According to r²SCAN, V substituting for Si (site 2 of 2) in kyanite (Al2SiO5) in P-1 (1 in 4) has a theoretical widest gap near the Fermi level of 2.671 eV and a theoretical gap between filled and empty levels of 0.592 eV. Experiment gives undoped Al2SiO5 (kyanite, P-1) a band gap of 9.4 eV (300 K, normal-incidence specular reflectance).
At the GGA-PBE level, a film, in (001) orientation, of TiSi$_{2}$ (ca. 7 Å thick, outermost silicon exchanged for aluminum) shows a work function of 4.6 eV.
According to GGA-PBEsol, Mn$_{2}$LaSi$_{2}$ in I4/mmm, no. 139 has a net magnetic moment of 0.7 μB/atom. Measurements on Mn2LaSi2 (I4/mmm) find a net moment of 0.688 μB/atom (give or take 0.08, the ferromagnetic component of a canted order, at 3 K, by neutron diffraction, on a powder).
According to HSE06@PBE, a (010) slab of CaF$_{2}$ in Pmc2$_{1}$, no. 26 (d$_{slab}$ = 12.5 Å) has an electron affinity of 1.7 eV.
At the GGA-PBE level, a V$_{Li}^{×}$ center in AlLi in R$\bar{3}$m, no. 166 (Li-rich chemical potentials, 32 atoms per supercell, biaxial ε$_{∥}$ = +2% in (111)) (remark: doubtful: it includes the strain energy of another functional's geometry) shows a formation energy of 0.4 eV.
According to PBE0@PBE, the (110) surface of LiPS3 in C2/m (22.5 Å film) has a theoretical band gap of 3.8 eV.
At the B3LYP level, TiHfMg$_{4}$O$_{8}$ in P222$_{1}$, no. 17 shows a theoretical widest gap near the Fermi level of 5.559 eV and a theoretical gap between filled and empty levels of 5.559 eV.
According to GGA-PBEsol, the (010) surface of ZrTiSi2 in Pmn21 (6.7 Å film) has a mean distance to the nearest neighbour of 2.481 Å, a distance between the film's outermost nuclei of 5.145 Å and a shortest distance between two atoms of 2.399 Å.
According to GGA-PBEsol, a (101) slab of TlCu$_{2}$Se$_{2}$ in I4/mmm, no. 139 (d$_{slab}$ = 7.3 Å) has a work function of 5.3 eV.
According to TPSS, a (0001) slab of α-quartz SiO$_{2}$ (d$_{slab}$ = 7.3 Å) has an ionization energy of 8.5 eV. When SiO2 (amorphous) is measured, the ionisation energy is 9.4 eV.
According to r²SCAN, KLuS2 in C2/m (under -1.5% of biaxial strain in the (10-10) plane) has a theoretical widest gap near the Fermi level of 2.531 eV and a theoretical gap between filled and empty levels of 2.531 eV. In the lab, KLuS2 (R-3m) shows an optical gap of 4.03 eV (at room temperature, by photoluminescence excitation, on Eu-doped single-crystalline platelets).
According to PET-OMat-S (machine-learned potential), a Sc$_{Hf}$ center in NaCl-type HfC (1-in-16 replacement) has a substitution energy of 1.2 eV.
According to GGA-PBE, an In$_{Ge}$ center (site 2 of 2) in R8 Ge (1-in-32 replacement) has a substitution energy of 0.4 eV.
According to WC, a film, in (111) orientation, of Cd$_{3}$Pd (ca. 7 Å thick, outermost cadmium exchanged for aluminum) has a work function of 4.5 eV.
At the MS2 level, a (110) slab of tetragonal Zr$_{2}$Cu (d$_{slab}$ = 11.3 Å) (remark: doubtful: it includes the strain energy of another functional's geometry) shows a surface energy of 1.9 J/m2.
At the r²SCAN+D3(BJ) level, a Ge$_{Al}$ center (site 3 of 3) in GaAl$_{3}$O$_{6}$ in Cm, no. 8 (1-in-12 replacement) shows a net spin moment of the cell of 1 μB and a largest spin moment on one atom of 0.168 μB.